Computed values

Calculations on ZrPt₃TeSe₇ (P3m1) (at p = 1 GPa) with rev-vdW-DF2 yield a density of states within about 0.4 eV of the Fermi energy of 0.317 states/eV per atom.
With SG4, we obtain for Al₃Ga₂O₈ (C2/m) a density of states within about 0.4 eV of the Fermi energy of 0.392 states/eV per atom.
With r²SCAN+D3(BJ), we obtain for niobium disulfide (NbS₂) (P6₃/mmc) a density of states within about 0.4 eV of the Fermi energy of 0.577 states/eV per atom.
Calculations on Al₃B₃N₅Sb (Cm) with DFT (LDA) yield a density of states within about 0.4 eV of the Fermi energy of 0.164 states/eV per atom.
Calculations on Rh₂MnSeO₈ (P2/m) (at the lattice parameters of MnRh₂TeO₈) with DFT (r2SCAN) yield a density of states within about 0.4 eV of the Fermi energy of 0.422 states/eV per atom, a near-EF spin polarization of 5.03 % and a largest local magnetic moment (spin contribution) of 2.729 μ_B.
Calculations on Al₃Sc₅ (I4/mcm) with DFT (r2SCAN) yield a density of states within about 0.4 eV of the Fermi energy of 0.920 states/eV per atom.
With DFT (r2SCAN), we obtain for Ta2Nb4As3P3 (Cm) a density of states within about 0.4 eV of the Fermi energy of 0.224 states/eV per atom.
With rVV10, we obtain for Pt₂Mo₂Se₅Te₃ (P3m1) (remark: doubtful: the average over energy may be far from the value at the Fermi level itself, and can even change the other way) a density of states within about 0.4 eV of the Fermi energy of 0.590 states/eV per atom.
Calculations on NbHf₃O₈ (P4̄m2) (biaxial ε∥ = -2.25%, (001) plane) with DFT (r2SCAN) (remark: doubtful: the average over energy may be far from the value at the Fermi level itself, and can even change the other way) yield a density of states within about 0.4 eV of the Fermi energy of 0.313 states/eV per atom.
With BEEF-vdW, we obtain for AuNiBa₆ (P3̄1c) a density of states within about 0.4 eV of the Fermi energy of 0.989 states/eV per atom.
Calculations on Cu₉CrSc₂ (P4/mmm) with DFT (r2SCAN) yield a density of states within about 0.4 eV of the Fermi energy of 0.527 states/eV per atom, a near-EF spin polarization of -2.23 % and a largest local magnetic moment (spin contribution) of 3.608 μ_B.
With hybrid DFT (HSE06), we obtain for HgIn₄Te₃ (Cmmm) a density of states within about 0.4 eV of the Fermi energy of 0.320 states/eV per atom.
Calculations on Sc₂Sr₄C (I4₁/amd) with DFT-PBEsol yield a density of states within about 0.4 eV of the Fermi energy of 2.043 states/eV per atom.
Calculations on MnNi2In3 (P4/mmm) with TM yield a density of states within about 0.4 eV of the Fermi energy of 0.538 states/eV per atom and a largest local magnetic moment (spin contribution) of 3.405 μ_B.
Calculations on Cu₂Sr₂O₅ (Pbam) with mBEEF yield a density of states within about 0.4 eV of the Fermi energy of 0.440 states/eV per atom.
As measured, PtFe (P4/mmm) has an ordered moment of 2.8 μB (for Fe, by neutron diffraction, on a bulk sample). Calculations on L10 PtFe (P4/mmm) (+0.8% biaxial strain in the (001) plane) with optB88-vdW (remark: not the ground state) yield a density of states within about 0.4 eV of the Fermi energy of 1.307 states/eV per atom and a largest local magnetic moment (spin contribution) of 2.905 μ_B.
With OFR2, we obtain for Mo₈W₂Nb (C2/m) a density of states within about 0.4 eV of the Fermi energy of 0.560 states/eV per atom.
With HISS, we obtain for Lu₂La₂SiGeO (Cmcm) a density of states within about 0.4 eV of the Fermi energy of 0.581 states/eV per atom.
Calculations on ZrMn2Pd9 (P4/mmm) (-1.2% uniaxial strain along [100]) with DFT-PBEsol yield a density of states within about 0.4 eV of the Fermi energy of 0.741 states/eV per atom, a near-EF spin polarization of 11.71 %, a largest local magnetic moment (spin contribution) of 3.814 μ_B, an elastic strain energy of 0.854 meV per atom and a stress along the uniaxial loading direction (positive for tension) of -1.551 GPa.
Calculations on Ag₄HfSc₃ (I4/mmm) (ordered, space group I4/mmm, 42% unlike pairs) with hybrid DFT (HSE06) yield a density of states within about 0.4 eV of the Fermi energy of 0.655 states/eV per atom.
In experiments on ZrN (Fm-3m), the shear modulus is 159 GPa (NaCl type), the Young's modulus is 510 GPa (fcc), the C11 is 471 GPa (rock salt) and the C12 is 88 GPa (295 K, neutron scattering). With BEEF-vdW, we obtain for rock-salt ZrN (Fm-3m) a density of states within about 0.4 eV of the Fermi energy of 0.336 states/eV per atom, a Hill-averaged shear modulus GH of 147.9 GPa, a Young's modulus (Voigt–Reuss–Hill average) of 369.1 GPa, a single-crystal elastic constant C11 of 438.2 GPa, a single-crystal elastic constant C12 of 196.0 GPa and a single-crystal elastic constant C13 of 100.2 GPa.
With hybrid DFT (HSE06), we obtain for Co₆Hf₄Mg₃Ca (Pm) (remark: doubtful: the average over energy may be far from the value at the Fermi level itself, and can even change the other way) a density of states within about 0.4 eV of the Fermi energy of 0.491 states/eV per atom.
With hybrid DFT (HSE06), we obtain for MnFe3B4 (C2/m) a density of states within about 0.4 eV of the Fermi energy of 0.238 states/eV per atom, a near-EF spin polarization of -17.68 % and a largest local magnetic moment (spin contribution) of 2.958 μ_B.
With optB88-vdW, we obtain for LuSe₅ (Cmcm) a density of states within about 0.4 eV of the Fermi energy of 0.501 states/eV per atom.
Calculations on Pd₇Pt₅ (Cm) with vdW-DF3-opt2 yield a density of states within about 0.4 eV of the Fermi energy of 1.609 states/eV per atom.
Calculations on Ag₆NbZr (Amm2) with DFT (r2SCAN) yield a density of states within about 0.4 eV of the Fermi energy of 0.588 states/eV per atom.
Calculations on In₁₂Cr (Im3̄) with DFT-PBEsol (remark: not the ground state) yield a density of states within about 0.4 eV of the Fermi energy of 0.490 states/eV per atom, a near-EF spin polarization of -3.80 %, a Hill-averaged shear modulus GH of 12.07 GPa, a Young's modulus (Voigt–Reuss–Hill average) of 33.24 GPa, a single-crystal elastic constant C11 of 61.91 GPa and a single-crystal elastic constant C12 of 36.67 GPa.
With OFR2, we obtain for Zn₁₂Mn (Im3̄) (at the lattice parameters of MnAl₁₂) a density of states within about 0.4 eV of the Fermi energy of 0.399 states/eV per atom, a near-EF spin polarization of -10.53 % and a largest local magnetic moment (spin contribution) of 3.358 μ_B.
Calculations on InPt₂U (I4/mmm) with PBEsol+SOC yield a density of states within about 0.4 eV of the Fermi energy of 1.479 states/eV per atom, a largest local magnetic moment (spin contribution) of 0.650 μ_B and a max. abs. orbital moment on a single atom of 0.752 μ_B.
With AM05, we obtain for Rb2CrCl2Br2 (I4/mmm) (no spin) a density of states within about 0.4 eV of the Fermi energy of 1.010 states/eV per atom.
Calculations on NiSr₂O₂Br₂ (I4/mmm) (AFM, alternating (110) planes) with rev-vdW-DF2 yield a density of states within about 0.4 eV of the Fermi energy of 0.634 states/eV per atom, a largest local magnetic moment (spin contribution) of 0.000 μ_B and an energy with respect to the ferromagnetically initialized state of 19.03 meV per Ni atom.
Calculations on Co₂TaB (P2₁/c) with DFT (LDA) yield a density of states within about 0.4 eV of the Fermi energy of 0.823 states/eV per atom.